CH<sub>2</sub>C(O)CHCCHC* dissociation into CCHCCHCO* and CH<sub>2</sub>* on Ir(111) | rev-vdW-DF2 (remark: not checked against measurements) | energy of reaction with all species adsorbed separately: 0.21 eV
short-circuited Ru(0001)/Hf<sub>0.5</sub>Zr<sub>0.5</sub>O<sub>2</sub>(111)/Ru(0001) capacitor with a polar Pca2_1 film, 6 cation planes thick, ordered alloy, hcp Ru strained to fit the film, abrupt single-domain model, polarization counted from cubic fluorite, polarized from bottom to top, with one O vacancy in the outermost layer at the top interface, one per 45 Å², neutral cell | PBEsol on r2SCAN+rVV10 geometries (remark: not checked against measurements) | uncorrected E<sub>form</sub> per vacancy with μ set by O<sub>2</sub> at 0 K: 3.78 eV
IrAl (Pm-3m), slip by 1/2[1-11] on the (110) plane | LDA on r2SCAN geometries (remark: not checked against measurements) | generalised stacking fault energy at complete slip, with relaxation restricted to the normal direction: 1401 mJ/m²
NH<sub>2</sub>/NH-terminated amorphous Si<sub>3</sub>N<sub>4</sub> (4.3 NH<sub>2</sub>/nm², 4.3 NH/nm²), reaction [C4H11O3Si]* + Ru(tmm)(CO)3 → [C4H11O3Si]Ru(tmm)(CO)2* + CO (Ru(tmm)(CO)3 = tricarbonyl(trimethylenemethane)ruthenium) at a full inhibitor layer of butyltrihydroxysilane (bound by Si(nBu)(OH)3 + NH2* → SiC4H11O3* + NH3; 3.4 per nm²), less one molecule per cell,, in-plane cell area 1.16 nm², pressure of the gas 10 Pa | transition-state theory on r2SCAN+rVV10 (remark: not checked against measurements; its edge-sharing tetrahedra may be unusually reactive; one patch of a glass that a learned potential made; the reference layer relaxed to a lower form; the slab has a lower form; with estimated vibrations) | log10 of the net turnover frequency in s⁻¹ at 150 °C, neglecting competing reactions: -14.6 | log10 of the net turnover frequency in s⁻¹ at 250 °C, neglecting competing reactions: -11.9 | log10 of the net turnover frequency in s⁻¹ at 350 °C, neglecting competing reactions: -10.0
gallium nitride, substitutional Ge on the Ga site, direction-averaged, q = +1, n<sub>def</sub> = 1e20 cm⁻³, carrier-phonon scattering not included | HSE06 (partly with r2SCAN force constants) + T-matrix and Boltzmann transport (remark: the same calculation in r2SCAN missed its lab check on dopants that give free carriers; the defect's scattering is probably a little low) | relative reduction in κ<sub>ph</sub> (300 K): 11 % | defect contribution to the thermal resistivity at 300 K: 0.52 m K/kW
cobalt (P6<sub>3</sub>/mmc), (0001) face, non-reconstructed | RPBE on rescaled PBEsol geometries (remark: not checked against measurements) | work function φ: 4.7 eV [measured: Co (hcp, P63/mmc): work function 5.1 eV ((0001) face, 300 K, photoemission)]
AB-type thermal ALD of Ru on Ru(0001) (A = [RuCl2(CO)3]2, B = N2H4), doses: 10 Pa for 2 s then 100 Pa for 10 s, with 5 s purges | a mean-field microkinetic model on rev-vdW-DF2 (worse than guessing on published processes) (remark: this model missed its lab check; depends on steps whose barriers are unknown; the model has no sink for the precursor's carbon, so any that stays limits growth; no growth of Ru; that may be false, as this functional puts deposition too far uphill) | net Ru atom uptake per ALD cycle at 100 °C: 0.00 atoms/nm² | net Ru atom uptake per ALD cycle at 200 °C: 0.0087 atoms/nm²
gas-phase silylation SiH2Cl2 + SiH2Cl2 → SiHCl2SiHCl2 + H2 | CCSD(T)//ωB97X-D3(BJ) (remark: not checked against measurements) | Δ<sub>r</sub>H(298 K): 20.3 kJ mol⁻¹
surface dissociation step CH<sub>3</sub>NH* + * → CH<sub>3</sub>N* + H* on Al/Ni-terminated NiAl(110) | harmonic transition-state theory on RPBE//rev-vdW-DF2 | log10 of the rate constant of the forward reaction in s⁻¹ at 200 °C: 5.7 | log10 of the rate constant of the forward reaction in s⁻¹ at 300 °C: 7.0 | log10 of the rate constant of the forward reaction in s⁻¹ at 400 °C: 8.0 | log10 of the reverse rate constant in s⁻¹ at 300 °C, per site at unit coverages: 4.6
a-InGaZnO<sub>4</sub> (cooling rate 270 K/ps), O atom (bonded to 2 In and 1 Ga; 3.16 Å from the defect) at interstitial H (charge -1; as H on metal; nearest metals Ga at 1.6 Å, Zn at 3.0 Å, In at 3.0 Å, Zn at 3.1 Å and Ga at 3.2 Å) | LAK on r2SCAN geometries (remark: such values missed their lab check; a learned potential made the glass; usually not the lowest form at this charge; includes a lasting rearrangement of the glass) | ¹⁷O quadrupolar coupling constant C_Q: 5.57 MHz
amorphous Si<sub>40</sub>O<sub>40</sub>N<sub>18</sub>C<sub>10</sub>H<sub>14</sub> cell representing SiOCN with 11 at.% H, reaction Si-O + HF → Si-F + H-O of one molecule with one Si-O bond, for one 1.63 Å Si–O bond chosen for its low-energy transition state, attacked Si coordinated by 4 O, leaving O by 2 Si, Si–O–Si angle 144° | r2SCAN+rVV10 (remark: not checked against measurements; the glass is a bond-switching model) | E(pre-reaction complex) − E(empty glass) − E(free molecule): -0.60 eV
B33 ZrAl | RPBE + Boltzmann transport (remark: the same calculation in r2SCAN missed its lab check) | phonon-limited electrical resistivity along a at 295 K: 21.1 μΩ-cm | phonon-limited electrical resistivity along b at 295 K: 55.7 μΩ-cm | phonon-limited electrical resistivity along c at 295 K: 46.8 μΩ-cm | directionally averaged electron-phonon resistivity at 295 K: 34.6 μΩ-cm